trigonal AlSiCN (space group P3m1) by HSE06 => calculated minimum direct band gap 5.36 eV
tetragonal Mg2WFe (space group P4/nmm) by r²SCAN (remark: the magnetic order is undecided) => highest magnetic moment on any atom 2.96 Bohr magnetons, μ_0M_s 0.42 T, absolute spin polarisation at the Fermi level 10 %, magnetic energy difference ΔE = E_other − EFM (lowest-energy other order) 0.0 meV per magnetic atom
monoclinic Ag2HfGeO5 (space group P2_1/c) by r2SCAN+rVV10 => ρ 7.71 g/cm^3, E_hull (compound itself excluded from the hull) 51 meV/atom, cohesive energy of the solid 5.42 eV per atom
tetragonal Cs4MnCl6 (space group P4/mnc) by r2SCAN+U+rVV10 => ρ 3.41 g/cm^3, E_hull (compound itself excluded from the hull) 52 meV/atom
monoclinic TiSiOF6 (space group P2_1) by r2SCAN+rVV10 => ρ 3.06 g/cm^3, E_hull (compound itself excluded from the hull) 5 meV/atom, cohesive energy of the solid 5.48 eV per atom
Sr3Ti2ReO9 (space group P-3m1) by r2SCAN+U => bulk elastic modulus 192 GPa
monoclinic LiVWO6 (space group Cm) by r²SCAN => volume 12 Å^3/atom
orthorhombic ScTi3CoPd11 (space group Amm2) by r²SCAN => volume 15 Å^3/atom
monoclinic Rb8Cu3Pd9S16 (space group P2/m) by r2SCAN+rVV10 => calculated VBM–CBM gap 0.4 eV
monoclinic PdTiO2 (space group P2_1/m) by r2SCAN+U (remark: the magnetic order is undecided) => net spin moment 0.1 Bohr magnetons per atom
BeAl2O4 (space group Fd-3m) by r²SCAN => volume 8 Å^3/atom; vs observed: BeAl2O4 (Pnma): volume = 8.14 Å³/atom (diffraction)
rhombohedral Th2Mn3Al(10-17) surface (space group R-3m) by r²SCAN => γ_surf 1.5 J/m^2